DFT results

YThNi4B4C2 (Cmmm, No. 65) by AM05 → density of states N(E) averaged over approximately EF ± 0.4 eV 0.474 states/eV per atom
Zr6CN5 (P2/m) by PBE → density of states N(E) averaged over approximately EF ± 0.4 eV 0.302 states/eV per atom
NiAs-type CrSb by LDA → density of states N(E) averaged over approximately EF ± 0.4 eV 0.630 states/eV per atom, near-EF spin polarization 25.42 %, largest local magnetic moment (spin contribution) 2.687 μB [experimental value: ordered moment = 3.2 μB (for Cr, give or take 0.4, at 25 K, by polarised neutron diffraction, on a single crystal)]
niobium molybdenum sulfide (NbMo3S8) (P-6m2, No. 187) by PBE+D3(BJ) → density of states N(E) averaged over approximately EF ± 0.4 eV 0.188 states/eV per atom
NaMnP (P4/nmm), S substituting for P, 25% S by r²SCAN → density of states N(E) averaged over approximately EF ± 0.4 eV 0.523 states/eV per atom, near-EF spin polarization -13.05 %, net μ_spin per cell 9.23 μB, largest local magnetic moment (spin contribution) 2.328 μB
NaCl-type SmO by PBE (remark: doubtful) → density of states N(E) averaged over approximately EF ± 0.4 eV 2.421 states/eV per atom, near-EF spin polarization 93.23 %
titanium iridium silicide (Ti3IrSi4) (Pm, No. 6) by PBE → density of states N(E) averaged over approximately EF ± 0.4 eV 0.566 states/eV per atom
Li2CdPd (Fm-3m) by PBE → density of states N(E) averaged over approximately EF ± 0.4 eV 0.317 states/eV per atom